DFT results

| compound | symmetry | case | functional | remark | result | measured |
|---|---|---|---|---|---|---|
| AlB2-type HfB<sub>2</sub> | - | neutral Hf vacancy defect, 24-atom cell, B-rich | DFT (r2SCAN) | - | E<sub>f</sub> 2.24 eV | - |
| (010)-oriented S2 Zr1 surface | P2<sub>1</sub>/c, no. 14 | 9.5 Å film | MACE-MPA-0 (machine-learned potential) | - | surface energy σ 0.82 J/m^2 | - |
| Ag1 P2 Se6 V1 | C2, no. 5 | - | r2SCAN+D3(BJ) | - | volume per atom 23.1 Å³/atom | volume = 23.35 Å³/atom (diffraction) |
| Na4Sb4Se7S | R3m | - | PET-OMat-S (machine-learned potential) | - | highest Gamma-point phonon wavenumber of the calculated cell 198.5 cm-1 | - |
| As2 S3 | - | neutral S vacancy defect (site 2 of 2) in a sheet, 30-atom cell | revPBE+D3(BJ) | - | electron affinity (EA) 3.73 eV | - |
| (010)-oriented Co1 Ge1 Ni1 Si1 surface | P2<sub>1</sub>/m, no. 11 | 4.9 Å film | SevenNet-0 (machine-learned potential) | - | surface energy σ 1.44 J/m^2 | - |
| MnP-type NiSi | Pnma | (100) surface, 5.1 Å film | DFT-PBE | - | near-Fermi-level density of states (DOS, window half-width ≈ 0.2 eV) 0.731 states/eV per atom | - |
| As1 Nb1 P1 Ta1 | Imm2, no. 44 | - | DFT (LDA) | - | near-Fermi-level density of states (DOS, window half-width ≈ 0.4 eV) 0.232 states/eV per atom | - |
| Sn3GeTe4 | R3m | - | DFT-PBEsol | - | ΔH<sub>f</sub> -0.22 eV/atom | - |
| (11-20)-oriented Ir1 Li1 surface | P-6m2, no. 187 | 5.3 Å film | RPBE | doubtful: it includes the strain energy of another functional's geometry | surface energy σ 1.65 J/m^2 | - |
| h-GaTe | - | sheet, 3 layers | PBEsol+D3(BJ) | - | ionization energy 4.49 eV | GaTe (C2/m): ionisation energy = 4.95 eV |
| Br4 Zr1 | P2/c, no. 13 | - | PBE+D3(BJ) | - | density ρ 4.237 g/cm3; average nearest-neighbor distance 2.551 Å; unit-cell parameter a 6.673 Å; lattice parameter b 7.795 Å; c 6.528 Å; conventional-cell β 108.5 ° | Br4 Zr1 (cubic, Pa-3): density = 3.98 g/cm³ (298 K) |
| chalcopyrite CuGaSe<sub>2</sub> | - | neutral Cu antisite on the Se site, 32-atom cell | DFT-PBE | doubtful: the moment doesn't fit the electron count, so bands are partly filled on this k-mesh | net spin magnetization integrated over the cell 0.690 μ_B; largest local spin magnetic moment μ<sub>spin</sub> 0.076 μ_B | - |
| ordered Sn<sub>0.5</sub>Ge<sub>0.5</sub> | F-43m, no. 216 | - | DFT (r2SCAN) | - | near-Fermi-level density of states (DOS, window half-width ≈ 0.4 eV) 0.034 states/eV per atom; modulus of rigidity (Hill average) 35.98 GPa; E<sub>Hill</sub> 88.51 GPa; C<sub>11</sub> 88.90 GPa; C<sub>12</sub> 37.49 GPa; C<sub>44</sub> 45.07 GPa | - |
| Ga2SeS | P3m1 | sheet, 2 layers | PBE+D3(BJ) | - | average nearest-neighbor distance 2.409 Å; geometric thickness (center to center of the outermost atoms) 12.56 Å; average layer spacing d<sub>avg</sub> 7.837 Å | - |
| Cd1 S2 Te2 Zn3 | Cmm2, no. 35 | Ga dopant on a Zn site (site 2 of 2), under -2% of biaxial strain in the (010) plane ({100} on the underlying tetragonal axes), 16.7% Ga | DFT-PBEsol | - | unit-cell parameter a 8.053 Å; lattice parameter b 8.554 Å; c 5.683 Å; mean dopant-site bond length (CN = 4) 2.531 Å; volume change per atom 1.247 % | - |